According to MACE-MPA-0 (machine-learned potential), GaAlP2 (space group P-4m2) (+0.5% biaxial strain in the (001) plane) has an average volume per atom of 20.9 Å³ per atom. According to SevenNet-l3i5 (machine-learned potential), GaCuO2 (space group R3m) (+2.4% isotropic strain within the (10-10) plane) has an average volume per atom of 12.6 Å³ per atom. Experiment gives unstrained GaCuO2 (R-3m) a volume of 11.32 Å³/atom (diffraction). According to LDA, Mg4Cd3O7 (space group Imm2) (uniaxial strain ε = +0.5% along [010]) has an average volume per atom of 13.4 Å³ per atom. According to PBE, MnAuSb (space group F-43m) (remark: not the ground state) has an average volume per atom of 22.3 Å³ per atom. Experiment gives MnAuSb (F-43m) a volume of 21.58 Å³/atom (diffraction). At the PBE level, AuCoAs2S2 (space group P2_1) (+3% isotropic strain within the (010) plane) shows an average volume per atom of 17.9 Å³ per atom. According to SevenNet-0+D3(BJ) (machine-learned potential), TiZr2HfO8 (space group C222) (ordered C222 structure with 50% unlike-atom pairs) has an average volume per atom of 13.7 Å³ per atom. According to WC, Tl3AsSe3 (space group R3m) (-1% isotropic strain within the (10-10) plane) has an average volume per atom of 28.2 Å³ per atom. In experiments on unstrained Tl3AsSe3 (R3m), the volume is 28.50 Å³/atom (diffraction). At the PET-MAD-S 1.6+D3(BJ) (machine-learned potential) level, LuAl3O6 (space group R3) (-0.8% uniaxial strain along [1-100]) shows an average volume per atom of 9.4 Å³ per atom. At the LDA level, NbW2C2N (space group P3m1) (+2% biaxial strain in the (0001) plane) shows an average volume per atom of 10.7 Å³ per atom. According to PET-OMat-S (machine-learned potential), Cr3TlB4 (space group Pmmm) has an average volume per atom of 10.3 Å³ per atom. At the PBE+D3(BJ) level, WTiS2Se2 (space group P3m1) shows an average volume per atom of 19.1 Å³ per atom. At the rigid-ion Morse (force field) level, SnO2 (space group I4/m) shows an average volume per atom of 13.9 Å³ per atom. Measurements on SnO2 (P42/mnm) find a volume of 11.92 Å³/atom (diffraction).